* V3C2N (Immm), biaxial ε∥ = +1.5%, (001) plane: r2SCAN cell parameter a 2.964 Å, lattice parameter b 4.182 Å, lattice constant c 8.712 Å, volumetric mass density 5.870 g/cm^3, average distance from each atom to its closest neighbor 2.052 Å, shortest bond length from C to its first coordination sphere 2.037 Å
* SnSeTe (P-3m1), +3% biaxial strain in the (0001) plane: rVV10 cell parameter a 4.374 Å, lattice constant c 10.76 Å, volumetric mass density 6.060 g/cm^3, average distance from each atom to its closest neighbor 3.020 Å, shortest bond length from Se to its first coordination sphere 2.964 Å, distance from selenium to the furthest atom in its first coordination sphere 3.266 Å
* corundum V2O3, biaxial ε∥ = -2%, (11-20) plane: PBEsol cell parameter a 4.729 Å, lattice constant c 13.94 Å, volumetric mass density 5.419 g/cm^3, average distance from each atom to its closest neighbor 1.925 Å, shortest bond length from O to its first coordination sphere 1.923 Å, distance from oxygen to the furthest atom in its first coordination sphere 2.008 Å [measured: unstrained V2O3 (R-3c): a = 4.942, c = 14.016 Å (diffraction); unstrained V2O3 (corundum, R-3c): density 4.87 g/cm³ (given as specific gravity)]
* tetragonal scheelite LuNbO4, biaxial ε∥ = -0.5%, (001) plane: r2SCAN cell parameter a 5.109 Å, lattice constant c 10.85 Å, volumetric mass density 7.783 g/cm^3, average distance from each atom to its closest neighbor 1.941 Å, shortest bond length from Lu to its first coordination sphere 2.274 Å, distance from lutetium to the furthest atom in its first coordination sphere 2.340 Å